InN, -1.5% biaxial strain in the (11-20) plane | PW91 | strain energy: 4.703 meV per atom | ⟨σ∥⟩ (tension positive): -3.071 GPa
orthorhombic N₅Sc₃Y₂ [Immm, No. 71] | PET-MAD-S 1.6 (machine-learned potential) | softest optical mode frequency at q = 0 (negative if unstable): 140.0 cm-1
monoclinic I₂LuNbP₂ [Pm, No. 6] | PBE+D3(BJ) | V/N: 26.3 Å3/atom
ZrTaSi2 [Pmmn] | DFT-PBEsol | ρ_calc: 8.166 g/cc | average distance from each atom to its closest neighbor: 2.621 angstrom | lattice constant a: 3.698 angstrom | cell parameter along the b axis: 7.432 angstrom | unit cell dimension c: 4.858 angstrom | ⟨d⟩ from the Ta site to its 10 NNs: 2.796 angstrom
vacancy-ordered double perovskite Cl₆Cs₂Hf | MACE-MPA-0 (machine-learned potential) | V/N: 34.9 Å3/atom
tetragonal perovskite O₃PbTi | DFT-PBEsol (remark: without LO-TO splitting) | highest Γ-point phonon frequency: 653 cm-1 [experimental value: highest zone-centre phonon 626.8 cm⁻¹ (tetragonal perovskite, ceramic, 300 K, unpolarised Raman)]
ScBN2 [P4/mmm] | MS2 (remark: doubtful) | DOS within ~0.2 eV of EF: 0.180 states/eV per atom
10H-SZn, -1.5% uniaxial strain along [11-20], other dimensions held | DFT-r2SCAN | hole effective mass mh* harmonically averaged over directions: 0.497 mₑ [experimental value: unstrained SZn (phase not stated): hole mass 0.59 m_e]
rhombohedral Ga₂SeTe [R3m, No. 160], -1.5% biaxial strain in the (0001) plane | HSE06@PBE (remark: doubtful: the step to a band edge, which was taken from another method's bands, may not hold here) | calculated VBM–CBM gap: 0.98 eV [experimental value: GaTe0.5Se0.5 (alloy, monoclinic, C2/m): band gap 1.8 eV (nanostructure, photoluminescence)]
orthorhombic HfPtSi [Pnma, No. 62], +0.5% biaxial strain in the (001) plane | DFT-PBEsol | lattice constant a: 6.563 angstrom | cell parameter along the b axis: 3.885 angstrom | unit cell dimension c: 7.474 angstrom | ρ_calc: 14.00 g/cc | average distance from each atom to its closest neighbor: 2.550 angstrom | shortest Pt–neighbor distance in the first coordination shell: 2.462 angstrom [experimental value: HfPtSi (Pnma): a = 6.55, b = 3.881, c = 7.505 Å (quoted from experiment, on the paper's own axes)]
orthorhombic B₂FePd [Imma, No. 74] | DFT-PBEsol | E_form: -0.19 eV/atom
2H-SSeW | PBE+D3(BJ) | E_form: -0.75 eV/atom
tetragonal Al₃CoPtRu [P4mm, No. 99] | DFT-PBE | E_form: -0.77 eV/atom
HfTe₄V, sheet | HSEsol | maximum site-projected spin moment: 1.833 μ_B
I [Fmmm], at 2 GPa | vdW-DF-C09 | DOS within ~0.4 eV of EF: 0.640 states/eV per atom
cubic Cs₂F₆Ge [Fm3̄m, No. 225], on the lattice of Cs2SiF6 | PET-MAD-S 1.6+D3(BJ) (machine-learned potential) | softest optical mode frequency at q = 0 (negative if unstable): 80.22 cm-1
YCl3, sheet | DFT-PBEsol | mean 2D Young's modulus: 10.39 N/m
trigonal Cu₂GaInO₄ [P3̄m1, No. 164] | MACE-MPA-0 (machine-learned potential) (remark: without LO-TO splitting) | highest Γ-point phonon frequency: 658 cm-1
triclinic C₄GeSi₆Sn [P1, No. 1], -0.5% biaxial strain in the (001) plane | DFT-PBEsol (remark: doubtful: it relaxed to a cell whose proportions differ from the given one's by over 8%) | DOS within ~0.4 eV of EF: 0.199 states/eV per atom | strain energy: 0.608 meV per atom | ⟨σ∥⟩ (tension positive): -1.299 GPa
monoclinic HfO₈Ti₂Zr [Cm, No. 8], -3% uniaxial strain along [010] | DFT-r2SCAN | lattice constant a: 12.89 angstrom | cell parameter along the b axis: 3.753 angstrom | unit cell dimension c: 6.812 angstrom | ρ_calc: 5.222 g/cc | average distance from each atom to its closest neighbor: 1.893 angstrom | shortest Ti–neighbor distance in the first coordination shell: 1.748 angstrom
tetragonal C₂GePb [P4̄m2, No. 115], -1% uniaxial strain along [110] | HSE06@PBE | calculated minimum direct band gap: 1.122 eV
orthorhombic CoFe₃ [Cmmm, No. 65], -1.5% uniaxial strain along [001] | DFT (LDA) | maximum distance from Co to its first-shell neighbors: 2.389 angstrom | average transverse strain: 0.428 %
tetragonal HfO₄Sn [P4̄m2, No. 115], at 3 GPa | DFT (LDA) | me*: 0.31 mₑ
TiNbCN [P4/mmm] | PET-OMAD-S (machine-learned potential) | bulk elastic modulus: 275 GPa
trigonal AlBi₂Ga [P3m1, No. 156], -1.5% uniaxial strain along [0001] | r2SCAN+D3(BJ) | DOS within ~0.2 eV of EF: 0.021 states/eV per atom
Mg2CdZnO4 [Pm] | DFT-PBE | V/N: 13.4 Å3/atom
zinc-blende CdS [F-43m] | SevenNet-l3i5 (machine-learned potential) | VRH shear modulus G: 15.32 GPa | modulus of elasticity (Hill average): 41.94 GPa | c11: 65.21 GPa | c12: 47.35 GPa | c44: 21.99 GPa [experimental value: CdS (P63mc): Young's modulus 45 GPa; CdS (hexagonal, P63mc): shear modulus 15 GPa (polycrystal, 293 K)]
LuAu2In [Fm-3m] | DFT-PBE | DOS within ~0.2 eV of EF: 0.419 states/eV per atom | ⟨vF⟩: 9.008 10⁵ m/s
tetragonal Ag₂I₆LiSb [P4/m, No. 83] | MS2 (remark: doubtful: it includes the strain energy of another functional's geometry) | E_form: -0.27 eV/atom
monoclinic Cu₂O₂Pb [C2/c, No. 15], -0.75% biaxial strain in the (010) plane | DFT-r2SCAN | strain energy: 0.558 meV per atom | ⟨σ∥⟩ (tension positive): -0.681 GPa
trigonal MoN₂W [P3̄m1, No. 164] | PET-OMAD-S (machine-learned potential) | softest optical mode frequency at q = 0 (negative if unstable): 80.91 cm-1
Sr2HfSnO6 [Fm-3m], at 6 GPa | optB88-vdW | me*: 0.36 mₑ